Computed values

Rb2In2PbSn in P4mm by r2SCAN (remark: doubtful) => R(589 nm) 36.63 %, k at 589 nm 1.648
monoclinic Au4Pd3Sc2 in C2/m, monoclinic by PBEsol => cell volume per atom 16.4 Å3/atom
triclinic In2SbAsS6Se2 in P1, triclinic by PBEsol (remark: doubtful) => electron band mass 0.29 m_e
CoAu3 in Pm-3m by LDA (remark: not the ground state; doubtful) => spin polarization near the Fermi level -81.90 %
rock-salt ScN in Fm-3m by r2SCAN => theoretical minimum direct band gap 1.293 eV [lab value: smallest direct gap 2.1 eV (rock-salt)]
rhombohedral AlIn4P4Sb in R3m, rhombohedral by SCAN (remark: doubtful: it includes the strain energy of another functional's geometry) => ΔHf -0.31 eV per atom
CCl3F3Si in C2/m, at 2 GPa by rVV10 => lowest zone-center optical phonon frequency (negative if imaginary) 15.57 1/cm
YScGa2O6 in P-3 by LDA (remark: doubtful: it includes the strain energy of another functional's geometry) => ΔHf -3.07 eV per atom
trigonal NbTaZnSr3O9 in P3m1, trigonal by HSE06 => theoretical band gap Eg 4.67 eV
ZrTiSn2Se2 in P4mm, at 3 GPa by r2SCAN => cell volume per atom 20.6 Å3/atom
ScAuIn5 in P4/mmm, -3% uniaxial strain along [001] by PET-OMAD-S (machine-learned potential) => E(ε) − E(0) 1.919 meV/atom, uniaxial stress (+ tensile, − compressive) -1.017 GPa
ZrV2Te4 in Cm by HSE06 => theoretical band gap Eg 0.18 eV
tetragonal Al5P2As3 in I-4m2, tetragonal, at 4 GPa by HSE06 => lowest photon energy hν with α ≥ 10 μm⁻¹ 4.149 eV, R(589 nm) 23.48 %, refractive index at 589 nm 2.880, k at 589 nm 0.000, refractive index at 193 nm 2.194, k at 193 nm 3.002
C15 Ir2Sc in Fd-3m, cubic, constrained to the UIr2 lattice by HSE06 => density of electronic states g(E) within roughly 0.2 eV on either side of the Fermi level 0.484 states/eV per atom
cubic NiPtBa2S6 in Fm-3m, cubic, at 2 GPa by r2SCAN => density of electronic states g(E) within roughly 0.2 eV on either side of the Fermi level 1.034 states/eV per atom
trigonal VInBaF6 in P3m1, trigonal, 120° spiral spin structure by LDA => magnetic moment per atom 0.00 μ_B/atom
Ag2Se in P-3m1 by optPBE-vdW (remark: doubtful) => average vF 3.827 10⁵ m/s
Cr3FeAl4 in P4/mmm by MACE-MPA-0 (machine-learned potential) (remark: not the ground state) => bulk modulus B 107 GPa
tetragonal RuCaC in P4/nmm, tetragonal, at 4.5 GPa by AM05 => cell volume per atom 17.1 Å3/atom
rhombohedral PbRaCl6 in R-3, rhombohedral by PET-MAD-S 1.6 (machine-learned potential) => Voigt–Reuss–Hill shear modulus 9.43 GPa, aggregate Young's modulus Y (VRH) 24.34 GPa, C11 24.95 GPa, C12 9.17 GPa, C13 16.90 GPa, C33 59.83 GPa
orthorhombic AlNi6Hf in Amm2, orthorhombic by MACE-MPA-0 (machine-learned potential) => Voigt–Reuss–Hill shear modulus 83.65 GPa, aggregate Young's modulus Y (VRH) 216.2 GPa, Hill-averaged Poisson ratio 0.292, longitudinal wave speed cL in a polycrystal 5.475 km s⁻¹, vt (polycrystal) 2.966 km s⁻¹, Debye temperature derived from elastic moduli 428.4 K
hexagonal GaZnMn4N2 in P-6m2, hexagonal by LDA => magnetic moment per atom 1.15 μ_B/atom
RuFeCo4 in Pmmm by PBEsol (remark: doubtful) => E_MAE (easy axis > 0) 0.038 meV/atom, magnetocrystalline anisotropy energy density (positive for an easy axis) 0.551 MJ/m³
Mn2N in Pnnm, +1% biaxial strain in the (001) plane by PBEsol+DMFT => largest long-lived d-shell local moment in the paramagnetic state 2.898 μB, largest instantaneous d-shell magnetic moment 3.279 μB
orthorhombic Cd2SiO4 in Pbam, orthorhombic by PBEsol => bulk modulus B 183 GPa [lab value: Cd2SiO4 (Fddd): bulk modulus 119.2 GPa (single crystal, 298 K, single-crystal X-ray diffraction in a diamond-anvil cell to 9.51 GPa)]
monoclinic NbTaSc2N4O2 in Pm, monoclinic by HSE06 => ΔHf -1.90 eV per atom
orthorhombic Zn3MgCsAs3 in Pmm2, orthorhombic, constrained to the CsCdZn3As3 lattice by HSE06+BSE => 50th-percentile optical transition energy 3.719 eV
monoclinic FeRuP4 in P2/m, monoclinic, ε_biax = +2% in the (001) plane by LDA (remark: doubtful: the gap is so narrow that the bands may be crossed or inverted) => theoretical minimum direct band gap 0.372 eV
tetragonal MgGeAs2 in P-4m2, tetragonal by r2SCAN => C33 103.7 GPa, C44 32.49 GPa, Hill-averaged Poisson ratio 0.304, longitudinal wave speed cL in a polycrystal 4.795 km s⁻¹, vt (polycrystal) 2.546 km s⁻¹, Debye temperature derived from elastic moduli 291.3 K
orthorhombic Ga6InAs5P2 in Imm2, orthorhombic by PET-MAD-S 1.6 (machine-learned potential) => Voigt–Reuss–Hill shear modulus 40.24 GPa, aggregate Young's modulus Y (VRH) 100.1 GPa, Hill-averaged Poisson ratio 0.244, theoretical Vickers hardness (Hv, empirical model) 6.076 GPa, longitudinal wave speed cL in a polycrystal 4.854 km s⁻¹, vt (polycrystal) 2.825 km s⁻¹
orthorhombic Zn2PbO3 in Immm, orthorhombic by HLE16 => electron band mass 0.88 m_e
orthorhombic C3H3BrO2 in Cmc2_1, orthorhombic by r2SCAN+D3(BJ) => 50th-percentile optical transition energy 8.753 eV